DFT results

Q: What does LAK give for Ag2CuIn2 (C2/m) (+3% biaxial strain in the (010) plane)?
A: The density of states N(E) averaged over approximately E$_F$ ± 0.2 eV is 0.285 states/eV per atom.

Q: What does MS-B86bl give for wurtzite CdS (P6$_3$mc) ([0001], [11$\bar{2}$0] shear strain component = +4.5%)?
A: The computed min. direct gap is 1.453 eV.
Measurements on unstrained CdS (P63mc) find a band gap of 2.42 eV.

Q: What does DFT-HSE06 give for V2MoCrN4 (P-6m2)?
A: The heat of formation is -0.64 eV per atom.

Task: estimate the DFT (LDA) result for tetradymite-type Bi2Te2Se (R-3m) (+0.75% uniaxial strain along [1-100]).
Answer: strain energy 0.305 meV atom⁻¹ and uniaxial stress (tension positive) 0.428 GPa

Task: estimate the DFT-r2SCAN result for Ga$_2$Ir (Fm$\bar{3}$m).
Answer: density 10.84 g/cm^3, average distance from each atom to its closest neighbor 2.546 angstrom, lattice parameter along the a axis 5.879 angstrom and average distance from the Ga site to its 4 nearest neighbors 2.546 angstrom

Task: estimate the DFT-PBEsol result for SiO$_2$ (P2$_1$/c) (-1.5% (100) biaxial strain) (remark: doubtful).
Answer: b 4.957 angstrom and c-axis lattice parameter 17.18 angstrom

Q: What does HSE12s give for Pd$_8$Mn (I4/mmm) (ferromagnetic (001) sheets with alternating magnetization)?
A: The computed energy gap is 0.00 eV.

Task: estimate the PET-MAD-S 1.6 (machine-learned potential) result for Mo$_{13}$V$_3$ (Amm2) (remark: without LO-TO splitting).
Answer: maximum zone-center phonon frequency (no LO-TO splitting) 249 cm-1

Task: estimate the DFT-HSE06 result for Al5Sc3 (Cmmm).
Answer: heat of formation -0.46 eV per atom

Task: estimate the CAM-B3LYP result for Al4SiC4 (P63mc) (-1% biaxial strain in the (0001) plane).
Answer: computed energy gap 5.15 eV
Experiment gives unstrained Al4SiC4 (hexagonal wurtzite-type Al4SiC4, P63mc) a band gap of 2.5 eV (phase modulated spectroscopic ellipsometry).

Task: estimate the DFT-HSE06 result for Al$_6$AgCoRu$_2$ (Amm2) (5 GPa).
Answer: computed energy gap 0.00 eV

Task: estimate the TASK result for SrO (P6$_3$/mmc) (+1% (11$\bar{2}$0) biaxial strain).
Answer: computed energy gap 4.72 eV
As measured, unstrained SrO (Fm-3m) has a band gap of 5.7 eV.